Simulation summary

the I2 Se2 V1(1 1 0) surface [C2/m] was studied in r2SCAN+D4, where its surface energy equals 0.17 J m⁻².
hollandite-type AgMn4O8 was studied in DFT-r2SCAN, where its magnetic moment per atom equals 0.00 μB per atom.
ordered Bi2Te1.5S1.5 [R3m] was studied in DFT-HSE06, where its calculated smallest valence-to-conduction band separation at the same k-point equals 0.73 eV and its calculated Eg^SOC equals 0.00 eV. When Bi2Te1.5S1.5 (alloy, R-3m) is measured, the band gap is 0.2 eV (ARPES at 10-80 K).
Within r2SCAN+rVV10, NdNb2O6F [Imma] (remark: 4f moments left out) is found to have a magnetic moment per atom of 0.00 μB per atom.